DFT results

[DFT (r2SCAN)] monoclinic Ni3Sn4 [C2/m]: enthalpy of formation = -0.17 eV atom⁻¹; vs observed: formation enthalpy = -168 kJ/mol, or -0.249 eV per atom
[DFT (r2SCAN)] rhombohedral Pd12Ag6Tl [R-3]: magnetic moment per atom = 0.00 μB/atom